DFT results

formula & symmetry & case & method & cell volume per atom [Å^3/atom] & experiment \\
\hline
HfSn3S8 & P2/m & - & PBE+D3(BJ) & 22 & - \\
WGeO4 & Pnna & - & PBE & 14 & - \\
Bi5SbSe2Te7 & P3m1 & - & rVV10 & 34 & - \\
beta-quartz GeO2 & - & - & PBEsol & 16 & GeO2 (P42/mnm): volume = 9.21 Å³/atom (diffraction) \\
BaSrTi2O6 & P4/mmm & P4/mmm-ordered, unlike-pair fraction 33% & PBEsol & 12 & - \\
Pb2NbSnO6 & P4/mmm & - & PBEsol & 13 & - \\
Ge2InSbTe5 & P3m1 & - & rev-vdW-DF2 & 31 & - \\
LaNi2As2 & I4/mmm & external pressure of 1.5 GPa & PBE & 17 & - \\